DFT results

r2SCAN+D3(BJ) gives trigonal Se (+4.5% [112̄0] uniaxial strain, lateral dimensions fixed) a mean distance to the closest neighbouring atom of 2.379 Å, a d_min(Se–first shell) of 2.379 Å and a maximum first-shell Se–neighbour separation r_max of 2.382 Å.

rSCAN gives W₃MoGe₂Si₆ (space group No. 6) a density of states within about 0.4 eV of the Fermi energy of 0.124 states/eV per atom.

r²SCAN predicts that CdZn₄SeTe₄ (space group No. 8) has a harmonic mean of the directional hole effective masses of 0.306 m₀.

GGA-PBEsol gives TiTaNiGe₅ (space group No. 123) (remark: without LO-TO splitting) a highest-frequency Γ mode without LO–TO splitting of 275 cm-1.

CAM-B3LYP gives MgVO₃ (space group No. 63) (+0.8% isotropic strain within the (100) plane) a maximum local spin moment of 1.007 μB.

HSE06 predicts that Hf4CrC2N3 (space group I4mm) (remark: not the ground state; doubtful: it includes the strain energy of another functional's geometry) has a formation energy per atom of -1.23 eV/atom.

rev-vdW-DF2 predicts that Ta₂SiSeTe (space group No. 156) (uniaxially strained by -1% along [11̄00]) has a mean atomic volume of 21.6 A^3/atom.

HSE06+D3 predicts that hexagonal close-packed Ar has a computed minimum direct band gap of 10.20 eV. As measured, Ar (fcc, Fm-3m) has a band gap of 14.2 eV.

HSE06 gives hexagonal C40 TiSi₂ (remark: doubtful: it includes the strain energy of another functional's geometry) a formation energy per atom of -0.56 eV/atom. When TiSi2 (Fddd) is measured, the formation enthalpy is -160 kJ/mol (mass spectrometry).

rSCAN gives MoCuAl₂ (space group No. 123) (+2.4% isotropic strain within the (100) plane) a mean atomic volume of 14.1 A^3/atom.

MACE-MPA-0 (machine-learned potential) predicts that Hf5FeAg4 (space group P4/mmm) has a mean atomic volume of 18.9 A^3/atom.

GGA-PBEsol gives Ru4Co2PdNi (space group Amm2) (on the lattice of Fe4Co2PdNi) a net magnetic moment μ of 0.26 Bohr magnetons per atom.

GGA-PBEsol gives SrPtSn₂ (space group No. 63) a formation energy per atom of -0.77 eV/atom.

WC gives YPd₂Tl₃ (space group No. 191) a density of states within about 0.2 eV of the Fermi energy of 0.481 states/eV per atom.

PET-OMAD-S (machine-learned potential) predicts that In₄GaN₂As₃ (space group No. 8) has a shear modulus (VRH average) of 29.62 GPa, a modulus of elasticity (Hill average) of 77.80 GPa, a Poisson's ratio νH in the Hill approximation of 0.313, a Vickers hardness predicted by an empirical model of 4.473 GPa, a polycrystalline P-wave velocity of 4.192 km s⁻¹ and a transverse elastic wave velocity in the polycrystal of 2.187 km s⁻¹.

GW (G₀W₀@r2SCAN) predicts that Cs₂PbTe₂ (space group No. 72) ((001) biaxial strain, ε∥ = +2.4%, ε⊥ = 0) has a computed minimum direct band gap of 2.620 eV.

GGA-PBEsol gives Pd₆Si (space group No. 123) a bulk modulus K of 193 GPa.

GGA-PBEsol gives ZrTa₂TiO₈ (space group No. 10) (under 7.5 GPa pressure) a density of states within about 0.4 eV of the Fermi energy of 0.448 states/eV per atom, a degree of spin polarisation around EF of 26.78 % and a maximum local spin moment of 0.612 μB.

r²SCAN predicts that AlInPSb (space group Pm) has a formation energy per atom of -0.33 eV/atom.

HSE06+D3 gives CAtN (space group No. 160) (lattice parameters set to CIN values) (remark: doubtful) an electron effective mass of 0.88 m₀.

r2SCAN+D3(BJ) gives NbVI₆ (space group No. 162) (uniaxially strained by -0.75% along [112̄0]) (remark: doubtful: the gap is so narrow that the bands may be crossed or inverted) a computed bandgap energy of 0.07 eV.

PET-OMat-S (machine-learned potential) gives ZrNi₂As₂ (space group No. 139) a shear modulus (VRH average) of 20.26 GPa, a modulus of elasticity (Hill average) of 58.00 GPa, a stiffness matrix element C11 of 211.5 GPa, a stiffness matrix element C12 of 95.12 GPa, a stiffness matrix element C13 of 123.9 GPa and a stiffness matrix element C33 of 165.1 GPa.

HSE06 predicts that V4Pd (space group Fmmm) (at 12 GPa) has a density of states within about 0.2 eV of the Fermi energy of 0.712 states/eV per atom.

RPA@r2SCAN gives B19 MoIr a formation energy per atom of -0.37 eV/atom.